r2SCAN+rVV10 predicts that orthorhombic silicon(IV) selenide (-0.5% biaxial strain in the (100) plane) has a directional harmonic mean hole mass ⟨1/mh*⟩⁻¹ of 1.281 m_e. PET-OMAD-S (machine-learned potential) predicts that Ru2Mg3 (P4_132, cubic) has a V/N of 16.3 Å³/atom. Experiment gives Ru2Mg3 (P4132) a volume of 16.63 Å³/atom (diffraction).